We ran r2SCAN on a (110)-oriented surface of tetragonal CaMg₂F₆ (P4₂/mnm) and found that its ionization energy is 8.8 eV.

When orthorhombic InGaAsP (I2₁2₁2₁) is calculated with r²SCAN+rVV10, the shear modulus is 40 GPa and the Young's modulus is 102 GPa.

When scheelite-type AgTcO4 (I41/a) is calculated with r2SCAN, the electronic permittivity is 5.12, the lowest optical vibration at Γ is 69 cm⁻¹ and the highest vibration at Γ, with the longitudinal shift is 916 cm⁻¹.

We ran phonons alone in r²SCAN, at 300 K on Ba2RhAg (P63/mmc) and found that its mean free path of electrons at 300 K in r2SCAN, with any correction for spin-orbit coupling is 30.1 nm and its phonon-limited resistivity at 300 K is 29.97 μΩ cm.

We ran r2SCAN on Cu2SnSe2S (Cc) and found that its density is 5.45 g/cm³, its energy above competing phases is 20 meV/atom and its cohesive energy is 3.54 eV/atom.

When a (101̄4)-oriented surface of rhombohedral CdSn₂As₂ (R3̄m) is calculated with r²SCAN+rVV10, the surface energy is 0.6 J/m².

We ran r2SCAN on hexagonal YGaO₃ (P6₃cm) (gap: HSE06, wavelength: 589, thickness: 500) and found that its theoretical Kane energy of the transition across the least direct gap is 0.00 eV.

When monoclinic SrIn₂O₄ (P2₁/c) (temperature: 300) is calculated with Boltzmann equation in PET-MAD, on a structure that the potential relaxed and DFT didn't, the share of the lattice thermal conductivity that is tunnelling between modes at 300 K by the Boltzmann equation in a learned potential is 41.97 %, the share of the heat-carrying phonons' scattering that is by four-phonon collisions at 300 K by the Boltzmann equation in a learned potential is 9.7 %, the free path beyond which half of the heat is carried at 300 K by the Boltzmann equation in a learned potential is 12.2 nm, the lattice thermal conductivity along a at 300 K by the Boltzmann equation in a learned potential is 1.47 W/(m K), the lattice thermal conductivity along b at 300 K by the Boltzmann equation in a learned potential is 1.31 W/(m K) and the lattice thermal conductivity along c at 300 K by the Boltzmann equation in a learned potential is 1.55 W/(m K).

When GaAlO3 (alloy, R-3c) is measured, the band gap is 6.45 eV (film, XPS energy-loss onset). When beta-GaAlO₃ is calculated with r2SCAN, the theoretical least direct gap is 4.07 eV.

When BaLaCu10 (Pmmm) is calculated with r2SCAN, the bulk modulus is 92 GPa.

When cubic perovskite KOsO₃ is calculated with r²SCAN with the gap of HSE06, with independent particles, the film's extinction coefficient k at 193 nm is 0.53 and the film's refractive index n at 193 nm is 1.37.

We ran r²SCANh on BaCd(CO3)2 (R-3) and found that its electronic permittivity is 2.75, its lowest optical vibration at Γ is -67 cm⁻¹ and its highest vibration at Γ, with the longitudinal shift is 1568 cm⁻¹.

We ran r2SCAN on Hf2Pd3Zn (P4mm) and found that its shear modulus is 57 GPa and its Young's modulus is 152 GPa.

When N2S3O (Cc) is calculated with BSE on r²SCAN, the linear dichroism of the O K edge is 3.40 Mb and the depth of the O K edge's first peak under the conduction band by the Bethe-Salpeter equation is 2.3 eV.

When tetragonal HfGeS (P4/nmm) is calculated with r²SCAN+rVV10, the formation energy is -1.2 eV per atom.

When monoclinic DyTiO₃Cl (C2/m) is calculated with HSE06 (remark: 4f levels left out), the theoretical least direct gap is 4.97 eV.

When SnNb2O6 (C2/c) is measured, the volume is 12.87 Å³/atom (diffraction). We ran r²SCANh on foordite (SnNb₂O₆) and found that its volume is 13 Å³ per atom.

We ran r²SCAN+rVV10 on a (221)-oriented surface of cubic In₃GaBi₄ (P4̄3m) and found that its surface energy is 0.5 J/m².

When Tl2Cu2ZrTe4 (C222) is calculated with r²SCAN+rVV10, the lattice thermal conductivity in its best direction at 300 K by the Boltzmann equation in r2SCAN is 0.39 W/(m K).

We ran r²SCAN+U on tetragonal Mn₃Ta₂O₈ (I4₁/a) and found that its largest atomic moment is 4.30 μB, its magnetisation is 0.00 T and its lead of parallel spins over the best other order is -20 meV per magnetic atom.

When orthorhombic Sr₃VO₆ (Cmc2₁) is calculated with r2SCAN, the density is 4.08 g/cm³, the energy above competing phases is 79 meV/atom and the cohesive energy is 5.58 eV/atom.

We ran r²SCAN+U+rVV10 on Cu2CoTeO6 (I212121) and found that its largest atomic moment is 2.58 μB, its magnetisation is 0.00 T and its lead of parallel spins over the best other order is -9 meV per magnetic atom.

When the (011) surface of RbLuCdTe3 (Cmcm) is calculated with r²SCAN+rVV10, the surface energy is 0.4 J/m².

We ran Meep, on r²SCAN+U with the gap of HSE06 on monoclinic VSbO₅ (C2/c) and found that its wire-grid extinction ratio at 365 nm is 0.0 dB and its wire-grid transmittance at 365 nm is 96 %.